Computed values

* 1T-MnSe2 in P-3m1: r²SCAN+rVV10 cell volume per atom 20.8 A^3/atom; vs observed: MnSe2 (Pa-3): volume 22.02 Å³/atom (diffraction)
* Cu$_{2}$Zn(SO$_{3}$)$_{2}$·2H$_{2}$O in P2$_{1}$/c, no. 14: r2SCAN V$_{zz}$(Cu) 2.70 ×10²¹ V/m², EFG asymmetry parameter η at the Cu site 0.87, Cu quadrupolar coupling magnitude 14.4 MHz, highest NQR transition frequency for Cu 8.04 MHz, V$_{zz}$(Zn) -5.18 ×10²¹ V/m², EFG asymmetry parameter η at the Zn site 0.40
* Sr4Ti4O11 in Amm2: r²SCAN+U density of electronic states at ε$_{F}$ 0.17 per eV per atom
* La$_{4}$Pd$_{2}$Cu$_{5}$ in P2/m, no. 10: r2SCAN cell volume per atom 22.3 A^3/atom
* ZrTi$_{2}$NiPd$_{3}$As$_{4}$ in Pm, no. 6: r2SCAN Bader partial charge averaged over Zr sites 1.64 e, Bader partial charge averaged over Ti sites 1.47 e, Bader partial charge averaged over Ni sites -0.04 e, Bader partial charge averaged over Pd sites -0.49 e, Bader partial charge averaged over As sites -0.76 e
* LaAsO$_{4}$ in I4$_{1}$/amd, no. 141: r²SCAN shifted to the HSE06 gap real part of the refractive index at 589 nm with the electric field perpendicular to c 1.79, refractive index for 589 nm light polarised parallel to the c-axis 1.86
* Ag$_{6}$InSb in P4/mmm, no. 123: r2SCAN imaginary part of the interband dielectric function at 3 eV 8.8, imaginary part of the interband dielectric function at 5 eV 4.3
* Li$_{3}$PbF$_{7}$ in Cm, no. 8: r²SCAN+SOC SOC-induced valence-band spin splitting 0.00 meV, spin splitting of the conduction band 0.00 meV
* Y$_{4}$GaTe$_{2}$Se in P2/m, no. 10: r²SCAN+rVV10 real part of the relative permittivity at 633 nm 2.2, dielectric loss factor ε″ at 633 nm wavelength 7.8
* KVCl$_{2}$F$_{2}$ in Cmmm, no. 65: r²SCAN+U effective mass of holes in the b direction 9.4 m_e, hole effective mass along the a axis 20 m_e, hole effective mass along c 43 m_e
* SrCo$_{2}$AsP in I4mm, no. 107: r2SCAN magnetic moment on the cobalt atom 0.62 μ_B
* Y2CuAuGe2 in P3m1: r2SCAN average volume of yttrium atoms by Bader partitioning 15.3 Å3, average volume of copper atoms by Bader partitioning 17.6 Å3, average volume of gold atoms by Bader partitioning 25.5 Å3, average volume of germanium atoms by Bader partitioning 22.9 Å3
* BaRh2Al9 in P6/mmm: r2SCAN real part of the relative permittivity at 633 nm 13, dielectric loss factor ε″ at 633 nm wavelength 38
* CoNi in P-3m1, no. 164: r²SCAN+SOC spin magnetization μ₀M 1.37 T; vs observed: Co0.5Ni0.5 (alloy, Fm-3m): saturation moment per atom 1.14 μB
* RbLiTeI$_{6}$ in P312, no. 149: r²SCAN+rVV10 in-plane electron effective mass m*$_{ab}$ 1.7 m_e, electron effective mass along c 0.96 m_e
* HfTi4Te10 in P-3m1: r²SCAN+rVV10 elastic constant C$_{11}$ 82.1 GPa, elastic constant C$_{12}$ 18.0 GPa, elastic constant C$_{13}$ 15.3 GPa, elastic constant C$_{33}$ 35.1 GPa, elastic constant C$_{44}$ 15.6 GPa, elastic constant C$_{14}$ -5.4 GPa